ordered Ca0.5Sr0.5ZnSn (P-3m1, No. 164) by DFT (PBEsol) → calculated band gap 0.00 eV
uranium arsenide (U3As4) (I-43d, No. 220) by HSEsol → calculated band gap 0.00 eV [observed: band gap = 0 eV (a metal, no gap)]
ordered Ir2Mg0.5Zn0.5Ti (I4/mmm, No. 139) by hybrid DFT (HSE06) → calculated band gap 0.00 eV
intermetallic NbNi2Al5 (I4/mmm, No. 139) by hybrid DFT (HSE06) → calculated band gap 0.00 eV
intermetallic Ca5Ga4Sn (P4/mmm, No. 123) by hybrid DFT (HSE06) → calculated band gap 0.00 eV
titanium platinum sulfide (TiPtS4) (P-3m1, No. 164) by DFT (PBEsol) (remark: doubtful: the gap is so narrow that the bands may be crossed or inverted) → calculated band gap 0.08 eV
ordered Mg0.5Zn0.5Te (Pmn21, No. 31) by AM05 → calculated band gap 1.68 eV
Co3Ti2Si (P-3m1) by PBEsol+SOC → calculated band gap 0.00 eV
HgSe (R3m), on the lattice of CdSe by DFT (r2SCAN) → calculated band gap 0.00 eV [observed: unstrained HgSe (F-43m): band gap = 0.0 eV (zero-gap material)]
dibismuth tritelluride (P-3m1, No. 164), -2% isotropic strain within the (0001) plane by DFT (LDA) → calculated band gap 0.70 eV [observed: unstrained Bi2Te3 (Sb2Te3 type): band gap = 0.13 eV (single crystal, 290 K, indirect, nearly intrinsic crystal, optical transmission)]
cesium gold mercury sulfide (CsAuHgS2) (Cmme, No. 67) by GW (G0W0@HSE06) → calculated band gap 2.91 eV
AuZn5 (F-43m) by hybrid DFT (HSE06) → calculated band gap 0.00 eV
intermetallic BaZnPb6 (P4/mmm, No. 123), using the BaZnIn6 cell parameters by DFT (PBEsol) → calculated band gap 0.00 eV
Ba2ZnF6 (I4/mmm), -3% biaxial strain in the (110) plane, other dimensions held by hybrid DFT (HSE06) → calculated band gap 7.39 eV
Sn2GeSi5 (P1) by HSE12 → calculated band gap 0.94 eV
ordered Mg0.2Zn0.8S0.8Te0.2 (I-4m2, No. 119) by DFT (r2SCAN) → calculated band gap 1.72 eV
barium bismuth selenide (Ba3Bi2Se7) (I4/mmm, No. 139) by DFT (PBEsol) → calculated band gap 0.00 eV
ordered In0.125Ga0.875Te0.375Se0.625 (P3m1, No. 156), -3% isotropic strain within the (0001) plane by GW (G0W0@r2SCAN) → calculated band gap 0.83 eV
SrRhO6Br (P312), on the lattice of SrRhO6I by CAM-B3LYP → calculated band gap 5.51 eV
BaZrPbO5 (C2/c) by HLE17 → calculated band gap 1.61 eV
ordered In0.875Al0.125Sb (Pmm2, No. 25), uniaxially strained by -4.5% along [001], zero transverse strain by DFT (PBEsol) → calculated band gap 0.00 eV
ScBN2 (Pmma, No. 51), using the AlBN2 cell parameters by r2SCAN+rVV10 → calculated band gap 0.00 eV
Ta4SnC2As (P-6m2, No. 187), +2.4% isotropic strain within the (0001) plane by hybrid DFT (HSE06) → calculated band gap 0.00 eV
ZrMn6Ge6 (P6/mmm), spins 120° order by HISS → calculated band gap 0.00 eV